Experiment gives GaSb (P63mc) a band gap of 0.84 eV (nanostructure, monochromated valence EELS onset). According to LAK, wurtzite GaSb (P63mc) (remark: doubtful: the gap is so narrow that the bands may be crossed or inverted) has a calculated bandgap of 0.1 eV. According to HSE06@PBE, In₃AlO₆ (R3) (-0.8% (0001) biaxial strain) has a calculated bandgap of 3.2 eV. At the r²SCAN+D3(BJ) level, NbW3Se8 (Pm) shows a calculated bandgap of 0.0 eV. According to DFT-HSE06, K₂Na₂OI₂ (I4/mmm) (sheared by +5.4% between the [100] and [001] axes) has a calculated bandgap of 2.7 eV. According to HSEsol, InAl₂P₂As (P3m1) (sheared by +2.25% between the [11̄00] and [112̄0] axes) has a calculated bandgap of 1.2 eV. Experimentally, SrO (Fm-3m) at ambient pressure has a band gap of 5.77 eV. According to GW (G0W0 from LDA), rock salt SrO (Fm3̄m) (at p = 5 GPa) has a calculated bandgap of 5.3 eV. When Mo0.25W0.75S2 (alloy, P63/mmc) is measured, the optical gap is 1.9 eV (1 layer, reflectance contrast at room temperature). According to HSE06@PBE, W₃MoS₈ (Pmm2) has a calculated bandgap of 1.3 eV. In experiments on InN (phase not stated), the band gap is 0.7 eV (approximate, revised value). At the revTPSS level, B1 InN shows a calculated bandgap of 0.0 eV. At the DFT (LDA) level, Sn₃Ge₂Si (P3m1) shows a calculated bandgap of 0.0 eV. Measurements on unstrained ZrSiO4 (body-centred tetragonal, I41/amd) find a band gap of 6.5 eV (approximate experimental value). At the GW (G0W0 from PBEsol) level, ZrSiO₄ (F4̄3m) (-1.5% (110) biaxial strain) shows a calculated bandgap of 7.2 eV. According to HSE06@PBE, AlBa₂NbO₆ (P4/mmm) has a calculated bandgap of 2.4 eV. At the rVV10 level, Ge₂V₂Te₅ (P3̄m1) (P3̄m1-ordered, unlike-pair fraction 0%) shows a calculated bandgap of 0.0 eV. According to HSE06@PBE, Cs₂PbGeI₆ (Fm3̄m) ((001) in-plane biaxial strain of +3%, no out-of-plane cell relaxation) has a calculated bandgap of 1.3 eV. In experiments on unstrained AlSb (F-43m), the band gap is 1.6 eV (300 K). According to HSE06@PBE, wurtzite AlSb (-1.2% (112̄0) biaxial strain) has a calculated bandgap of 1.4 eV. When YNbO4 (monoclinic fergusonite, C2/c) is measured, the band gap is 4.55 eV (powder, UV-vis diffuse reflectance). According to HSE06@PBE, YNbO₄ (P4/nbm) has a calculated bandgap of 5.6 eV. At the B3LYP level, In5GaAs6 (P3m1) (remark: doubtful: the run may have ended in a false, metastable or unconverged electronic or spin state) shows a calculated bandgap of 0.4 eV. At the DFT (LDA) level, vacancy-ordered double perovskite Cs₂SnI₆ ((001) in-plane biaxial strain of +1.5%, no out-of-plane cell relaxation) shows a calculated bandgap of 0.0 eV. At the HSE06@PBE level, Rb₄GeS₄ (P4̄3m) (-4.5% (001) biaxial strain) shows a calculated bandgap of 3.6 eV. At the DFT-PBEsol level, Sc₅AlN₆ (C2/m) (remark: doubtful: the gap is so narrow that the bands may be crossed or inverted) shows a calculated bandgap of 0.0 eV. At the r²SCAN+SOC level, Sn₃SiGe₄ (P4̄3m) shows a calculated bandgap of 0.0 eV. According to HSE06@PBE, ZrGe₃Si₂N₈ (Pm) has a calculated bandgap of 3.5 eV. According to PW91, Na3Cl2Br (I4/mmm) (+3% biaxial strain in the (110) plane) has a calculated bandgap of 4.5 eV. In the lab, Si0.5Ge0.5 (alloy, amorphous) shows an optical gap of 1.43 eV (film, hydrogenated a-Si,Ge:H, about 50 at.% Ge, magnetron sputtered, Tauc plot). At the PBE0 level, SiGe (Pnma) (uniaxial strain ε = +2% along [010]) shows a calculated bandgap of 1.3 eV. According to HSE06@PBE, WMo3S8 (Cm) (-2% uniaxial strain along [010]) has a calculated bandgap of 1.3 eV. According to DFT-PBE, Nb₂W₃C₂N₃ (P6̄m2) (-1% (0001) biaxial strain) has a calculated bandgap of 0.0 eV. According to DFT-r2SCAN, YScTa2O8 (Cm) has a calculated bandgap of 4.2 eV. According to optB86b-vdW, LuMn₄Al₈ (I4/mmm) has a calculated bandgap of 0.0 eV. At the DFT-r2SCAN level, Ba₂TiSnO₆ (P4/mmm) (+1% (001) biaxial strain) shows a calculated bandgap of 2.2 eV. In the lab, ZnSe0.5Te0.5 (alloy, F-43m) shows a band gap of 2.3 eV. At the DFT-HSE06 level, Zn₂SeTe (Cm) shows a calculated bandgap of 1.8 eV. According to DFT-PBEsol, Ba₃ZrTi₂O₉ (P4mm) (uniaxial strain ε = +3% along [100]) has a calculated bandgap of 1.7 eV. According to mBJ, SnGeSi4N8 (Pm) (+2.4% uniaxial strain along [100]) has a calculated bandgap of 3.6 eV. At the DFT-PBEsol level, SnGeSe₄ (P2₁/c) (uniaxial strain ε = +0.8% along [010]) shows a calculated bandgap of 0.0 eV.